DFT results

Formula & Space group & Case & Method & Result & observed \\
\hline
Pb3Hg2Se2Te3 & R3m & - & r2SCAN meta-GGA & E_form -0.34 eV/atom & - \\
Föppl-structure LiO & - & -4.5% biaxial strain in the (10-10) plane & AM05 & calculated minimum direct band gap 2.596 eV & unstrained LiO (P63/mmc): optical gap = 3.0 eV (powder, 295 K, UV/Vis diffuse reflectance) \\